First-principles data

Within r2SCAN meta-GGA, Ti₄MnIn₂Ga (P4/mmm, No. 123) is found to have a bulk modulus of 103 GPa.

The (100) surface of MgB2C2 (Pbcn) was studied in r²SCAN+rVV10, where its surface energy equals 1.7 J/m2.

LaBiO4 (P21/c) was studied in r2SCAN meta-GGA, where its density equals 7.77 g/cm³ and its cohesive energy equals 5.07 eV/atom.

Sn₂Sb₂Te₅ (C2/m, No. 12) was studied in r²SCAN+rVV10, where its net magnetic moment equals 0.0 μB/atom.

La₃HfPt₄PbBi₃ (P-43m, No. 215) was studied in r2SCAN meta-GGA, where its volume equals 27 Å³/atom.

Within HSE06 hybrid DFT, BiPO₄ (Cmcm, No. 63) is found to have a calculated band gap of 3.4 eV. In the lab, BiPO4 (P21/c) shows a band gap of 3.87 eV (powder, diffuse reflectance).

Within the learned potential PET-MAD, at its own relaxed structure and not DFT's, ScGaO₂ (I4/m, No. 87) is found to have a volume in a learned potential, at its own relaxed structure of 14.91 Å³ per atom, a formation energy in a learned potential, at its own relaxed structures of -2.569 eV per atom and an energy above rivals in a learned potential, at its own relaxed structures of 290 meV per atom.

Within r2SCAN meta-GGA, MnGaAs₂ (I-42d, No. 122) is found to have a net magnetic moment of 1.0 μB/atom.

La₂BeO₄ (I-42d, No. 122) was studied in r2SCAN meta-GGA, where its volume equals 15 Å³/atom.

Within r²SCAN+rVV10, TlGaSe₂ (C2/m, No. 12) is found to have a net magnetic moment of 0.0 μB/atom.

Within r²SCAN+rVV10, Co₅Al₂Te₃ (P-3m1, No. 164) is found to have a formation energy of -0.2 eV/atom.

AlB₈ (P2₁/c, No. 14) was studied in r2SCAN meta-GGA, where its net magnetic moment equals 0.0 μB/atom.

Ni₃PtO₅ (C2/m, No. 12) was studied in r²SCAN+U, where its largest atomic moment equals 1.68 μB, its magnetisation equals 0.00 T and its lead of parallel spins over the best other order equals -51.8 meV per magnetic atom.

Within r²SCAN+rVV10, SnSb2Te (R-3m) is found to have a volume of 32 Å³/atom.

Within r2SCAN meta-GGA, Sr5GeAs2 (P21/c) (no spin) is found to have a density of 3.97 g/cm³ and a cohesive energy of 3.38 eV/atom.

corundum-type In₂O₃ (without spin polarization) was studied in r²SCAN+U, where its volume equals 13 Å³/atom. In experiments on In2O3 (R-3c), the volume is 12.61 Å³/atom (diffraction).

SrMn₂PtTe₆ (Pm, No. 6) was studied in r2SCAN meta-GGA, where its volume equals 32 Å³/atom.

MgBe₄CN₂ (R-3m, No. 166) was studied in r2SCAN meta-GGA, where its shear modulus equals 196 GPa and its Young's modulus equals 442 GPa.

Within DFT (PBEsol), CoV2N3 (Amm2) is found to have a density of 6.69 g/cm³, an energy above competing phases of 160 meV/atom and a states at Fermi level of 0.40 per eV per atom.

Within r2SCAN meta-GGA, Sr2MoO5 (P21/c) is found to have a density of 5.28 g/cm³, an energy above competing phases of 3 meV/atom and a cohesive energy of 5.76 eV/atom.

CoZnPF (P4/nmm, No. 129) was studied in r²SCAN+rVV10 (remark: the magnetic order is undecided), where its largest atomic moment equals 0.13 μB, its magnetisation equals 0.04 T, its size of the spin polarisation at Fermi level equals 6 % and its lead of parallel spins over the best other order equals 1 meV per magnetic atom.

Ta₂BC (Cmcm, No. 63) was studied in r2SCAN meta-GGA, where its density equals 14.11 g/cm³, its energy above competing phases equals 46 meV/atom, its cohesive energy equals 8.17 eV/atom and its states at Fermi level equals 0.32 per eV per atom.

Within the RPA on a second structure type (on r²SCAN's orbitals), MgCuAs (P4/nmm, No. 129) (type: half-Heusler) is found to have a relative energy of the half-Heusler form by the RPA of 44 meV per atom.

AlP₃O₆F₆ (R-3c, No. 167) was studied in r²SCAN+rVV10, where its volume equals 16 Å³/atom.

The (001) surface of MgFe₁₀V₆O₂₄ (C2/m, No. 12) was studied in r2SCAN meta-GGA, where its surface energy equals 0.7 J/m2.

Within r2SCAN meta-GGA, IrSiO4 (P21) (remark: the magnetic order is undecided) is found to have a largest atomic moment of 0.27 μB, a magnetisation of 0.01 T, a size of the spin polarisation at Fermi level of 4 % and a lead of parallel spins over the best other order of -3 meV per magnetic atom.

Within r²SCAN+rVV10, TiTeF₈ (I-4, No. 82) is found to have a net magnetic moment of 0.0 μB/atom.

The (010) surface of Cs₈CrO₅(N₃)₃F (P1, No. 1) (without spin polarization) was studied in r²SCAN+rVV10 (remark: perhaps lowered by a distortion), where its surface energy equals 0.3 J/m2.

Within r2SCAN meta-GGA, the (100) surface of SbO(AsO₄) (C2/c, No. 15) is found to have a surface energy of 1.0 J/m2.

Within r2SCAN meta-GGA, ScNb₃Fe₈ (R3m, No. 160) is found to have a volume of 14 Å³/atom.

Within r2SCAN meta-GGA, BaMnCoGa₂P (P4/nmm, No. 129) is found to have a formation energy of -0.5 eV/atom.

Ta₂VO₇ (Pnna, No. 52) was studied in r²SCAN+U+rVV10, where its volume equals 11 Å³/atom.